DFT results

Task: estimate the GGA-PBEsol result for Mo₂W₅N₇ (P6̄m2, #187) (+3% shear, axes [0001] and [112̄0]).
Answer: average distance from each atom to its closest neighbor 2.140 Å, shortest N–neighbor distance in the first coordination shell 2.120 Å and longest N bond length in the first coordination shell 2.279 Å

Task: estimate the GGA-PBEsol result for GaP (R3̄m, #166) (+3.6% biaxial strain in (0001), no Poisson relaxation) (remark: without LO-TO splitting).
Answer: top zone-centre optical mode 438 1/cm
Measurements on unstrained GaP (zinc blende, F-43m) find a highest zone-centre phonon of 367 cm⁻¹ (Raman spectroscopy).

Task: estimate the mBJ result for Al₂GaAs₃ (Imm2, #44).
Answer: directionally averaged hole effective mass (harmonic mean) 0.266 m_e

Task: estimate the GGA-PBE result for GeTiO4 (Cmmm).
Answer: Hill-averaged shear modulus GH 116.5 GPa, isotropic Young's modulus in the Voigt–Reuss–Hill (VRH) scheme 293.4 GPa, polycrystalline Poisson's ratio ν (Hill average) 0.260, longitudinal wave speed cL in a polycrystal 8.488 km/s and polycrystalline transverse sound velocity 4.836 km/s